Computed values

Zr2Pt2InSb (space group P-4m2) by r²SCAN → volume 21.7 Å³/atom
orthorhombic NaSnI$_3$ (space group Imm2) by r2SCAN+rVV10 → net moment 0.00 μB/atom
hexagonal Na$_2$LiSb (space group P6$_3$/mmc) by PBE → density 2.77 g/cm³, energy above competing phases 2 meV/atom, cohesive energy 2.13 eV/atom
BiAsO4 (space group I41/a) by PBEsol → net moment 0.00 μB/atom
ZrSeS2 (space group P21/m) by HSE06 → calculated band gap 1.72 eV
monoclinic Sb$_2$AsS$_2$ (space group C2/m) by r2SCAN+rVV10, averaged at 300 K → mean hole mass 0.34 mₑ
tetragonal YOBr (space group P4/nmm) by r²SCAN → electronic permittivity 3.78, lowest optical vibration at Γ 66 cm⁻¹, highest vibration at Γ, with the longitudinal shift 597 cm⁻¹, mean frequency of the polar vibrations 89 cm⁻¹
monoclinic KCu$_2$Se$_2$ (space group C2/m) by r2SCAN+rVV10 → volume 23.6 Å³/atom; vs expt.: KCu2Se2 (Fmmm): volume 21.91 Å³/atom (diffraction)